Computed values

δ-niobium(III) nitride, P = 3 GPa
functional: PBEsol
volume: 10.4 Å3/atom
experiment: NbN (Fm-3m) at ambient pressure: volume = 10.57 Å³/atom (diffraction)